r2SCAN gives Ru3Ir (P-3m1, #164) (under biaxial strain of +2% in the (11-20) plane) a V/N of 14.1 Å³/atom. r²SCAN+rVV10 gives ZrTaNbSi6 (P2) a density of electronic states g(E) within roughly 0.2 eV on either side of the Fermi level of 0.209 states/eV per atom. PBEsol gives NaLi2H3 (P-3m1) a static dielectric constant ε_0 of 12.5. PBEsol gives ordered Zr0.125Ti0.875N (C2/m, #12) a V/N of 9.6 Å³/atom. SevenNet-0 (machine-learned potential) predicts that TiNiCd (P-62m, #189) (remark: doubtful: it relaxed to a cell whose proportions differ from the given one's by over 8%) has an elastic stiffness constant C11 of 131.2 GPa, an elastic stiffness constant C12 of 146.1 GPa, an elastic stiffness constant C13 of 113.0 GPa, an elastic stiffness constant C33 of 124.2 GPa and an elastic stiffness constant C44 of 38.42 GPa. LDA predicts that an isolated sheet of WSSe has an EA of 3.91 eV. PBE predicts that BaRuBi2 (I4/mmm, #139) has a ρ of 8.672 g/cm3, a mean nearest-neighbour (NN) spacing of 3.078 Å, an a of 4.634 Å, a cell parameter along the c axis of 23.41 Å and an average distance from the Ru site to its 4 nearest neighbors of 2.714 Å. PET-OMAD-S (machine-learned potential) gives Tl3BrI2 (P4/mmm, #123) a V/N of 33.5 Å³/atom. Experiment gives PbCl2 (Pnma) a volume of 25.91 Å³/atom (diffraction). MACE-MPA-0 (machine-learned potential) gives PbCl2 (Fm-3m) a V/N of 29.3 Å³/atom. PBE predicts that ordered GeS0.5Se1.5 (C2, #5) has an electron effective mass of 1.00 m0. revTPSS gives TiHf2S3Se3 (P3m1, #156) a theoretical min. direct gap of 0.299 eV. r2SCAN predicts that ordered Hg0.25Cd0.75S0.5Se0.5 (P3m1, #156) (under biaxial strain of +1% in the (0001) plane) has an E(ε) − E(0) of 1.268 meV atom⁻¹ and a mean in-plane normal stress in the tension-positive convention of 0.864 GPa. As measured, AlN (F-43m) has a smallest direct gap of 5.93 eV (film, spectroscopic ellipsometry). PBE0 predicts that aluminum nitride (AlN) (F-43m, #216) has a theoretical min. direct gap of 6.458 eV. WC predicts that NiCoB2 (Pmn2_1, #31) has a density of electronic states g(E) within roughly 0.2 eV on either side of the Fermi level of 0.469 states/eV per atom. Experiment gives MgSiO3 (R-3) a formation enthalpy of -1486.6 kJ/mol (ilmenite, 298 K). PBE+D3(BJ) predicts that akimotoite (magnesium metasilicate) (R-3, #148) (remark: doubtful: it includes the strain energy of another functional's geometry) has an E_f of -2.72 eV/atom. revTPSS predicts that HfMoN2 (P-3m1, #164) (under biaxial strain of -3% in the (10-10) plane) (remark: doubtful) has a mean Fermi velocity ⟨v_F⟩ of 3.391 10⁵ m/s. HSE06+D3(BJ) predicts that an isolated sheet of indium(III) iodide (InI3) has a theoretical min. direct gap of 2.859 eV. PBEsol gives ScZnAlC2 (P-4m2, #115) a theoretical min. direct gap of 0.525 eV. LDA gives β-InGaO3 (under an applied pressure of 2.5 GPa) (remark: doubtful) a directionally averaged hole effective mass (harmonic mean) of 5.115 m0. PBEsol predicts that MoMn5Ir2 (Amm2, #38) (under biaxial strain of -1.6% in the (010) plane) has a density of electronic states g(E) within roughly 0.2 eV on either side of the Fermi level of 1.119 states/eV per atom, an E(ε) − E(0) of 11.78 meV atom⁻¹ and a mean in-plane normal stress in the tension-positive convention of -9.722 GPa. r²SCAN+rVV10 predicts that MoPI (P-6m2) has a density of electronic states g(E) within roughly 0.2 eV on either side of the Fermi level of 0.529 states/eV per atom, a spin polarization near the Fermi level of 45.95 % and a maximum atom-resolved spin moment of 1.678 μ_B. In experiments on HgS (P3221) at ambient pressure, the volume is 23.55 Å³/atom (diffraction). LDA predicts that mercury sulfide (HgS) (P3_121, #152) (under an applied pressure of 1 GPa) has a V/N of 19.7 Å³/atom. r2SCAN predicts that Ti3NiSi4 (Pm, #6) has a density of electronic states g(E) within roughly 0.2 eV on either side of the Fermi level of 0.547 states/eV per atom. r2SCAN gives ScGa3O6 (Cm, #8) (+3% (001) biaxial strain, out-of-plane dimension fixed) an electron effective mass of 0.32 m0.